When Au(Rh) in RhAl3 intermetallic (P4/mmm, No. 123) (substituted fraction x = 1/8) is calculated with DFT (r2SCAN), the density of states within about 0.4 eV of the Fermi level is 0.376 states/eV per atom.
When P(S) (site 2 of 4) in indium gallium sulfide InGa3S4 (P3m1, No. 156) (substituted fraction x = 1/16) is calculated with r²SCAN+rVV10 (remark: doubtful: it includes the strain energy of another functional's geometry), the substitution energy is 1.89 eV.
When the hafnium titanium oxide Hf3TiO8 (I-42m, No. 121) is calculated with DFT (PBEsol), the density is 9.237 g/cm³, the mean distance to the nearest neighbour is 1.970 Å, the lattice constant a is 4.985 Å, the lattice constant c is 10.29 Å and the mean distance from Hf to its 4 nearest neighbours is 2.078 Å.
We ran r²SCAN+rVV10 on V(O)× (next to 2 Ir and 1 Ti) in titanium iridium oxide TiIrO4 (Cmmm, No. 65) (pure-element reservoirs, 24-atom supercell) (remark: doubtful: it includes the strain energy of another functional's geometry) and found that its formation energy is 4.05 eV.
When a freestanding sheet of Ge2SSe (P2_1/m, No. 11) (1L) is calculated with HSE06@PBE, the calculated band gap is 1.83 eV. Experiment gives bulk Ge2SSe (alloy, Pnma) a band gap of 1.38 eV (polarised absorption and photoreflectance).
When rock-salt MgO is calculated with DFT (PBEsol), the static dielectric constant is 10.0. In experiments on it, the static permittivity is 9.65 (cubic, 298 K).
We ran PW91 on CaF2-type PtAl2 and found that its volume is 17.8 Å³ per atom. Experiment gives it a volume of 17.20 Å³/atom (diffraction).
We ran GFN1-xTB (tight binding) on SnSi5Ge6 (Pm) and found that its shear modulus (Hill average) is 35.30 GPa and its Young's modulus (Hill average) is 91.36 GPa.
We ran DFT (PBE) on a (110) slab of nickel arsenide NiAs2 (Fm-3m, No. 225) (t_film = 8.3 Å) and found that its mean distance to the nearest neighbour is 2.426 Å, its distance between the film's outermost nuclei is 6.337 Å and its shortest distance between two atoms is 2.360 Å.
We ran DFT (PBEsol) on a (111) slab of Cu3Au-type PdCu3 (t_film = 6.3 Å) (remark: doubtful) and found that its density of states within about 0.2 eV of the Fermi level is 0.281 states/eV per atom.
When a (100) slab of Fe3Co2Pd intermetallic (Cmmm, No. 65) (t_film = 8.0 Å) is calculated with DFT (PBE), the work function is 4.71 eV.
When Si(Al) (site 3 of 3) in gallium aluminum oxide GaAl3O6 (R3, No. 146) (16.7% Si doping) is calculated with DFT (LDA) (remark: doubtful), the net spin moment of the cell is 0.438 μB and the largest spin moment on one atom is 0.151 μB.
We ran DFT (r2SCAN) on N(i)× in scandium iridium arsenide ScIrAs (P31m, No. 157) (pure-element reservoirs, 27-atom supercell) (remark: doubtful: it includes the strain energy of another functional's geometry) and found that its formation energy is 0.44 eV.
When a (110) slab of H4NBr phase IV (t_film = 14.0 Å) is calculated with TPSS, the ionization energy is 5.60 eV.
We ran DFT (PBE) on a neutral Cu vacancy in CaCuF4 (I4/mcm) (24-atom cell) and found that its mean outward shift of the defect site's first shell of neighbours is 0.151 Å and its largest shift of a host atom is 0.629 Å.
We ran DFT (r2SCAN) on a (11-20) slab of Ga2NP (R3m, No. 160) (t_film = 3.5 Å) and found that its mean distance to the nearest neighbour is 1.961 Å, its distance between the film's outermost nuclei is 2.641 Å and its shortest distance between two atoms is 1.849 Å.
We ran DFT (PBEsol) on a (100) slab of Zn2Sn2GeO8 (C2/m, No. 12) (t_film = 15.6 Å) and found that its surface energy is 0.29 J/m².
When the (001) surface of MgTa2O6 (P42/mnm) (4.6 Å film) is calculated with HSE06@PBE, the electron affinity is 5.05 eV.
When a (110) slab of fluorite-type Al2Cu (t_film = 6.1 Å) is calculated with PBEsol+D3 (remark: doubtful: it includes the strain energy of another functional's geometry), the surface energy is 1.73 J/m².
When a (110) slab of fluorite-type PtGa2 (t_film = 4.2 Å) is calculated with DFT (PBEsol), the mean distance to the nearest neighbour is 2.544 Å, the distance between the film's outermost nuclei is 2.163 Å and the shortest distance between two atoms is 2.544 Å.
We ran DFT (LDA) on the (11-20) surface of YScIn2N4 (R-3m) (8.3 Å film) and found that its work function is 4.13 eV.
We ran DFT (PBE) on a (110) slab of AgPdAl2 intermetallic (Fm-3m, No. 225) (t_film = 6.6 Å) and found that its density of states within about 0.2 eV of the Fermi level is 0.382 states/eV per atom.
When a (010) slab of Ni3AgZn4 intermetallic (Cmmm, No. 65) (t_film = 6.0 Å) is calculated with DFT (PBEsol), the work function is 4.56 eV.
When the lithium strontium iridium oxide LiSr3IrO6 (R-3c, No. 167) is calculated with DFT (LDA), the calculated band gap is 0.00 eV.
When CdI2-type FeBr2 is calculated with r²SCAN+rVV10, the density of states within about 0.2 eV of the Fermi level is 0.839 states/eV per atom, the mean Fermi velocity is 1.539 10⁵ m/s, the spin polarisation near the Fermi level is -100 % and the largest spin moment on one atom is 3.579 μB. Measurements on FeBr2 (P-3m1) find an ordered moment of 4.2 μB (for Fe, 4.2 K).
We ran DFT (PBE) on a (100) slab of InGa2PAs2 (Imm2, No. 44) (t_film = 4.0 Å) and found that its ionization energy is 5.14 eV.
We ran PET-MAD-S 1.6 (machine-learned potential) on the tantalum titanium carbide TaTiC2 (P4/mmm, No. 123) and found that its formation energy is -0.95 eV per atom.
We ran DFT (PBEsol) on a (11-20) slab of lanthanum yttrium oxide LaYO3 (P3m1, No. 156) (t_film = 7.6 Å) and found that its electron affinity is 1.30 eV.
We ran DFT (PBEsol) on SiGe (Cm, No. 8) and found that its lattice constant a is 13.03 Å, its lattice constant b is 3.931 Å, its lattice constant c is 5.554 Å, its density is 3.900 g/cm³, its mean distance to the nearest neighbour is 2.382 Å and its β of the conventional cell is 115.2 °.
We ran DFT (r2SCAN) on a (100) slab of ruthenium boride RuB2 (Pmmn, No. 59) (t_film = 5.7 Å) and found that its mean distance to the nearest neighbour is 1.852 Å, its distance between the film's outermost nuclei is 4.126 Å and its shortest distance between two atoms is 1.701 Å.
We ran DFT (LDA) on MgCd2C3N6 (C2/m, No. 12) and found that its calculated band gap is 2.36 eV.
When Al4PAs3 (Amm2, No. 38) is calculated with DFT (r2SCAN), the hole mass (harmonic mean over directions) is 0.286 m_e.